TlCl2Br [Cm, No. 8] was studied in r2SCAN+D3(BJ), where its volume equals 29.9 Å³/atom.
Within CHGNet 0.3.0 (machine-learned potential), Ag6AsPS8 [Pm, No. 6] (under uniaxial strain of -0.8% in the [100] direction) is found to have a volume of 23.0 Å³/atom.
CaAl2O4 [P21/m, No. 11] (under uniaxial strain of -2.4% in the [100] direction) was studied in PET-OMat-S (machine-learned potential), where its volume equals 10.5 Å³/atom. When unstrained CaAl2O4 (P21/c) is measured, the volume is 12.76 Å³/atom (diffraction).
Within DFT-r2SCAN, chalcopyrite CuAlTe2 is found to have a volume of 27.4 Å³/atom.